{"formula": "pyrite-type PbO2", "case": "(001)-plane biaxial strain: -1%", "xc": "MACE-MPA-0 (machine-learned potential)", "volume [Å³ per atom]": 13, "experimental value": "unstrained PbO2 (P42/mnm): volume = 13.88 Å³/atom (diffraction)"}
{"formula": "triclinic C4H6O2Te2", "sg": "P-1", "xc": "r²SCAN+D4", "volume [Å³ per atom]": 13}
{"formula": "hexagonal Sc4GaC2Bi", "sg": "P-6m2", "xc": "PBEsol", "volume [Å³ per atom]": 18}
{"formula": "Hf3ZrO8", "sg": "P-42m", "xc": "SCAN+rVV10", "volume [Å³ per atom]": 11}
{"formula": "rhombohedral Ca2Rh3Zn", "sg": "R-3m", "case": "uniaxial strain ε = +1% along [0001]", "xc": "PET-MAD-S 1.6 (machine-learned potential)", "volume [Å³ per atom]": 18}
{"formula": "Cs2Li4WO6", "sg": "P-3m1", "xc": "PBEsol", "volume [Å³ per atom]": 13}
{"formula": "trigonal Fe7Co2", "sg": "P-3m1", "case": "(0001)-plane biaxial strain: +1%", "xc": "EAM (force field)", "volume [Å³ per atom]": 12}
{"formula": "monoclinic Ta4MoRuC2N4", "sg": "Cm", "xc": "MACE-MPA-0 (machine-learned potential)", "remark": "doubtful: it relaxed to a cell whose proportions differ from the given one's by over 8%", "volume [Å³ per atom]": 11}
{"formula": "tetragonal ordered Ge0.5Si0.5O2", "sg": "I41md", "case": "(001)-plane biaxial strain: +1.5%", "xc": "PBEsol", "volume [Å³ per atom]": 9}
{"formula": "rhombohedral ordered Si3.5Ge0.5C3", "sg": "R3m", "xc": "GFN1-xTB (tight binding)", "volume [Å³ per atom]": 13}
{"formula": "tetragonal Ti4Mn3Rh", "sg": "P4/mmm", "case": "uniaxial strain ε = -1.5% along [110]", "xc": "r2SCAN", "volume [Å³ per atom]": 13}
{"formula": "rhombohedral MgCd2Zn4Te7", "sg": "R3m", "case": "P = 1 GPa", "xc": "PET-OMat-S+D3(BJ) (machine-learned potential)", "volume [Å³ per atom]": 30}
{"formula": "tetragonal CO2", "sg": "P42/mnm", "case": "P = 4 GPa", "xc": "rev-vdW-DF2", "volume [Å³ per atom]": 11, "experimental value": "CO2 (Pa-3) at ambient pressure: volume = 14.82 Å³/atom (150 K, diffraction)"}
{"formula": "trigonal GaAl3AsSb3", "sg": "P3m1", "xc": "SCAN+rVV10", "volume [Å³ per atom]": 28}
{"formula": "trigonal TiMoAlC", "sg": "P-3m1", "xc": "r2SCAN", "volume [Å³ per atom]": 13}
{"formula": "WGe2", "sg": "I4/mmm", "case": "+1.2% biaxial strain in the (001) plane", "xc": "optB88-vdW", "volume [Å³ per atom]": 16}
{"formula": "trigonal Ba3SrFe2Se9", "sg": "P3m1", "case": "P = 3 GPa", "xc": "PBEsol", "remark": "not the ground state", "volume [Å³ per atom]": 26}
{"formula": "tetragonal CoPd4In5", "sg": "P4/mmm", "xc": "PBEsol", "volume [Å³ per atom]": 17}
{"formula": "triclinic C10H3Br2Cl2IN2", "sg": "P1", "case": "P = 2 GPa", "xc": "r²SCAN+rVV10", "volume [Å³ per atom]": 14, "experimental value": "C10H3Br2Cl2IN2 (P1) at ambient pressure: volume = 16.71 Å³/atom (110 K, diffraction)"}
{"formula": "orthorhombic VRhCoPt", "sg": "Pmmm", "xc": "PBEsol", "volume [Å³ per atom]": 13}
{"formula": "tetragonal Mg4PdCu3", "sg": "P4/mmm", "xc": "SevenNet-0 (machine-learned potential)", "volume [Å³ per atom]": 16}
{"formula": "monoclinic CdHgZn2Te4", "sg": "Pm", "case": "(001)-plane biaxial strain: +1.2%", "xc": "Stillinger-Weber (force field)", "volume [Å³ per atom]": 31}
{"formula": "rhombohedral In4BAs3Sb2", "sg": "R3m", "case": "(11-20)-plane biaxial strain: +1%", "xc": "BEEF-vdW", "volume [Å³ per atom]": 30}
{"formula": "monoclinic BiSbSe3", "sg": "Cc", "xc": "LDA", "volume [Å³ per atom]": 27}
{"formula": "rhombohedral Rh3Pd2", "sg": "R-3m", "xc": "r2SCAN", "volume [Å³ per atom]": 14}
{"formula": "VTi2Si3C6", "sg": "P3m1", "case": "at 4 GPa", "xc": "r2SCAN", "volume [Å³ per atom]": 11}
{"formula": "tetragonal CsKCuBrCl6", "sg": "P4/nmm", "xc": "PBEsol", "volume [Å³ per atom]": 28}
{"formula": "Mg3OSe2", "sg": "Immm", "xc": "MS0", "volume [Å³ per atom]": 17}
{"formula": "monoclinic In4GaAlN3As3", "sg": "Cm", "case": "P = 10 GPa", "xc": "r2SCAN", "volume [Å³ per atom]": 18}
{"formula": "monoclinic LuAgSSe", "sg": "C2/m", "xc": "r2SCAN", "volume [Å³ per atom]": 24}
{"formula": "rhombohedral Cu5Ge", "sg": "R32", "xc": "optB88-vdW", "volume [Å³ per atom]": 13}
{"formula": "TiN", "xc": "LDA", "volume [Å³ per atom]": 9, "experimental value": "volume = 9.51 Å³/atom (diffraction)"}